DFT results

ordered ZnSe0.5Te0.5 [P-4m2] | LAK | calculated smallest direct gap: 1.676 eV; vs experiment: ZnSe0.5Te0.5 (alloy, F-43m): band gap 2.12 eV
inverse Heusler AlCoMn2 | DFT-r2SCAN (remark: doubtful; without LO-TO splitting) | top optical phonon: 335 cm-1
O8SiTi3 [C2/m], -2% biaxial strain in the (001) plane | DFT-PBEsol | volume: 9.5 Å³/atom
SnSi4Ge5 [Cm], -0.75% uniaxial strain along [010] | GFN1-xTB (tight binding) | energy relative to the unstrained cell: 0.429 meV/atom | uniaxial stress, positive in tension: -0.752 GPa
InNaTe2 [I4/mcm], at 0.5 GPa | DFT-PBEsol | volume: 29.3 Å³/atom; vs experiment: InNaTe2 (I4/mcm) at ambient pressure: volume 31.53 Å³/atom (diffraction)
PtS4Zr [P-1] | PBE+D3(BJ) | hole mass (harmonic mean over directions): 0.843 m_e | shear modulus (Hill average): 17.72 GPa | Young's modulus (Hill average): 45.90 GPa | highest zone-centre vibration of the computed cell: 370.8 cm⁻¹ | energy relative to the P2/m order: -33.59 meV/atom | Poisson's ratio (Hill average): 0.295
ClLaTe [P4/nmm], -3.6% uniaxial strain along [110] | PET-OMat-S (machine-learned potential) | lowest optical phonon at the zone centre (negative if imaginary): 57.00 cm⁻¹
Cd2S3Sr [Cmmm] | PBE+D3 | volume: 26.0 Å³/atom
B2 HfRu [Pm-3m] | revPBE | volume: 17.4 Å³/atom; vs experiment: volume 16.90 Å³/atom (diffraction)
HfZr2O6 [C2], -1.2% uniaxial strain along [100] | DFT-PBE | mean electron mass: 0.64 m_e
B4 OZn | HSE06@PBE | calculated band gap: 2.52 eV; vs experiment: band gap 3.2 eV (wurtzite)
Hf5NbN6 [C2/m], +1.5% biaxial strain in the (001) plane | DFT (LDA) | density of states within about 0.4 eV of the Fermi level: 0.303 states/eV per atom
NbO10P2Ta [Pm] | PBEsol+U (remark: doubtful) | mean electron mass: 8.24 m_e
PbS2Sn [P4/mmm], +3% shear strain between [110] and [001] | DFT-PBEsol | mean distance to the nearest neighbour: 2.913 Å | shortest distance from Pb to its first shell of neighbours: 2.913 Å | longest distance from Pb to its first shell of neighbours: 2.914 Å
CoFe [Pm-3m] | DFT-PBE | density of states within about 0.2 eV of the Fermi level: 0.673 states/eV per atom | spin polarisation near the Fermi level: -59.38 % | largest spin moment on one atom: 2.736 μB; vs experiment: ordered moment 2.9 μB (for Fe, ordered alloy, neutron diffraction and magnetometer)
CaF4Mg [P4/mmm], +1% biaxial strain in the (100) plane | PET-OMat-S (machine-learned potential) | volume: 12.3 Å³/atom
Hg3Mg3SSe5 [Cm], +1% biaxial strain in the (001) plane | PET-OMat-S (machine-learned potential) | volume: 28.5 Å³/atom
zinc-blende CdSe [F-43m], +1.5% biaxial strain in the (111) plane | PBE+D3(BJ) | energy relative to the unstrained cell: 3.139 meV/atom | mean in-plane stress, positive in tension: 1.184 GPa
Sn2SiGeO8 [Immm], -0.75% biaxial strain in the (001) plane | DFT-PBEsol | calculated smallest direct gap: 1.613 eV
C8MoSi7 [R3m], at 4 GPa | BLYP | density of states within about 0.4 eV of the Fermi level: 0.141 states/eV per atom
ZnB4Sn [Pmmm], at 4 GPa | DFT-r2SCAN | volume: 10.3 Å³/atom
CdCuNiTi [P4mm] | MACE-MPA-0 (machine-learned potential) | bulk modulus: 103 GPa
S [P3221] | DFT-r2SCAN | lowest optical phonon at the zone centre (negative if imaginary): 93.48 cm⁻¹
HfO8Ti2Zr [Pm] | DFT-PBEsol | calculated band gap: 2.88 eV